With MACE-MPA-0 (machine-learned potential), we obtain for a neutral La interstitial ($\mathrm{La_{i}}$) in La$_4$Pt (I4/m) (25-atom supercell, Pt-rich conditions) a formation energy of 1.02 eV.

With BEEF-vdW, we obtain for a substitutional Co impurity at the Cu site (CoCu) (8-fold site) in CuFeSb (R3m) (substituted fraction x = 1/8) a density of states within about 0.4 eV of the Fermi level of 0.626 states/eV per atom, a spin polarisation near the Fermi level of -16.23 % and a largest spin moment on one atom of 2.626 μB.

With DFT-LDA, we obtain for a substitutional Pb impurity at the As site (PbAs) in a sheet of AsP$_3$ (substituted fraction x = 1/12) (remark: doubtful: it includes the strain energy of another functional's geometry) a substitution energy of 1.08 eV.

With PBEsol0, we obtain for a substitutional Ca impurity at the Cu site (CaCu) (site 1 of 2) in Cu$_3$Nb$_2$O$_8$ (P$\bar{1}$) (substituted fraction x = 1/6) (remark: not the ground state; doubtful) a theoretical widest gap near the Fermi level of 3.612 eV. Experiment gives Cu3Nb2O8 (P-1) a band gap of 2.5 eV (film, 145 nm, 295 K, UV-vis absorption edge).

With vdW-DF3-opt1, we obtain for VNi$_6$Si (P4/mmm) a density of states within about 0.4 eV of the Fermi level of 0.850 states/eV per atom.

With HISS, we obtain for MgFe2 (Fd-3m) a density of states within about 0.4 eV of the Fermi level of 0.385 states/eV per atom, a spin polarisation near the Fermi level of -35.47 % and a largest spin moment on one atom of 2.859 μB.

Calculations on Te substituting for S (6-fold site) in ikunolite (Bi4S3) (R-3m) (1 in 12) with SevenNet-0 (machine-learned potential) (remark: doubtful: it includes the strain energy of another functional's geometry) yield a substitution energy of 0.57 eV.

With r²SCAN, we obtain for a substitutional Cu impurity at the Ru site (CuRu) in SrRuGe$_3$ (I4mm) (substituted fraction x = 1/5) a substitution energy of 0.26 eV.

Calculations on La2AlGa (Cmcm) with PET-OMAD-S (machine-learned potential) yield a bulk modulus of 58 GPa.

Calculations on a neutral vacancy on the S sublattice (VS) (site 1 of 2) in ordered Hg$_{0.2}$Zn$_{0.8}$S$_{0.4}$Te$_{0.6}$ (R3m) (40-atom supercell) with r²SCAN yield a net spin moment of the cell of 0.000 μB and a largest spin moment on one atom of 0.000 μB.

Calculations on Ir$_6$Rh$_6$TiAl$_3$ (Fmm2) with HSE yield a formation energy of -0.61 eV/atom.

With HSE, we obtain for a substitutional Ni impurity at the Co site (NiCo) in Nb$_2$Fe$_3$Co (R$\bar{3}$m) (substituted fraction x = 1/4) a density of states within about 0.4 eV of the Fermi level of 0.572 states/eV per atom, a spin polarisation near the Fermi level of 48.86 %, a net spin moment of the cell of 44.05 μB and a largest spin moment on one atom of 3.249 μB.

Calculations on HfPt$_2$NiSi$_4$ (Pm) with HSE yield a density of states within about 0.4 eV of the Fermi level of 0.253 states/eV per atom.

With vdW-DF3-opt1, we obtain for SrAuSi (P3m1) a density of states within about 0.4 eV of the Fermi level of 0.561 states/eV per atom.

Calculations on a substitutional W impurity at the Bi site (WBi) (next to 3 S) in sulphotsumoite (Bi$_3$Te$_2$S) (16.7% W substitution) with optB88-vdW (remark: doubtful: the moment doesn't fit the electron count, so bands are partly filled on this k-mesh) yield a net spin moment of the cell of 1.178 μB and a largest spin moment on one atom of 1.096 μB.

Calculations on a neutral vacancy on the Al sublattice (VAl) (site 2 of 2) in InGaAlAs$_3$ (C2) (36-atom supercell) with r²SCAN yield a mean outward shift of the defect site's first shell of neighbours of -0.154 Å and a largest shift of a host atom of 0.209 Å.

Calculations on the (1 0 0) facet of Sr$_2$Pt$_2$In (C2/c) (5.0 Å thin film) with HSE (remark: doubtful: it includes the strain energy of another functional's geometry) yield a surface energy of 0.75 J/m2.

With GGA-PBEsol, we obtain for TiNb$_2$Ge$_6$ (C222) a formation energy of -0.48 eV/atom.

With SCAN, we obtain for Cl substituting for I (next to 2 Mg and 1 Sr) in a sheet of SrMg2I6 (1 in 18) (remark: doubtful: it includes the strain energy of another functional's geometry) a substitution energy of -0.99 eV.

With GGA-PBEsol, we obtain for a substitutional Ag impurity at the Cd site (AgCd) in Na$_2$YbCdSb$_2$ (Pmc2$_1$) (substituted fraction x = 1/4) a lattice constant a of 4.561 Å, a lattice constant b of 9.085 Å, a lattice constant c of 7.638 Å, a mean distance from the doped site to its 4 nearest neighbours of 2.840 Å and a change in volume per atom of -1.350 %.

Calculations on La$_6$AgAu$_3$ (Amm2) with MACE-MPA-0 (machine-learned potential) yield a formation energy of -0.52 eV/atom.

With GGA-PBEsol, we obtain for the (0 1 0) facet of ordered Sc$_{0.2}$In$_{0.8}$N (Cm) (7.0 Å thin film) an ionization energy of 4.86 eV.

Calculations on a 2D form of BiRhBr$_6$ (C2) (3L) with HSE06+D3 yield a mean distance to the nearest neighbour of 2.536 Å, a height between the outermost atoms of 15.81 Å and a mean spacing of the layers of 6.396 Å.

With r²SCAN, we obtain for Mo$_2$AsS$_2$ (P2$_1$/m) a lattice constant a of 6.324 Å, a lattice constant b of 3.200 Å, a lattice constant c of 8.763 Å, a density of 6.368 g/cm³, a mean distance to the nearest neighbour of 2.419 Å and a β of the conventional cell of 103.3 °.

With HSE, we obtain for a neutral Co vacancy (site 1 of 2) in MgCo (Fd-3m) (24-atom cell) a density of states within about 0.4 eV of the Fermi level of 0.308 states/eV per atom, a spin polarisation near the Fermi level of -8.07 %, a net spin moment of the cell of 20.62 μB and a largest spin moment on one atom of 2.144 μB.

With GGA-PBEsol, we obtain for the (1 1 0) facet of MgScRhPd (F$\bar{4}$3m) (4.5 Å thin film) a density of states within about 0.2 eV of the Fermi level of 0.382 states/eV per atom.

Calculations on the (11-20) surface of HfTa2NbN4 (P3m1) (4.5 Å film) with r²SCAN yield a mean distance to the nearest neighbour of 2.030 Å, a distance between the film's outermost nuclei of 2.996 Å and a shortest distance between two atoms of 1.963 Å.

With HSE, we obtain for RhNi$_5$Cu$_6$ (P2/m) (remark: doubtful: it includes the strain energy of another functional's geometry) a formation energy of 0.03 eV/atom.

Calculations on V$_2$Al$_3$ (C2/m) with r²SCAN yield a lattice constant a of 9.146 Å, a lattice constant b of 3.379 Å and a lattice constant c of 6.425 Å.

Calculations on a substitutional Hf impurity at the Pt site (HfPt) (next to 12 Pt) in Pt$_7$Cu (Fm$\bar{3}$m) (substituted fraction x = 1/28) with r²SCAN yield a lattice constant a of 7.833 Å, a mean distance from the doped site to its 12 nearest neighbours of 2.760 Å and a change in volume per atom of 0.805 %.

With r2SCAN+SOC, we obtain for the (1 1 0) facet of V$_4$WRu (P4/mmm) (8.4 Å thin film) a density of states within about 0.2 eV of the Fermi level of 0.961 states/eV per atom.

Calculations on In substituting for Zr in β-ZrSi (Cmcm) (1 in 12) with GGA-PBEsol yield a substitution energy of 3.98 eV.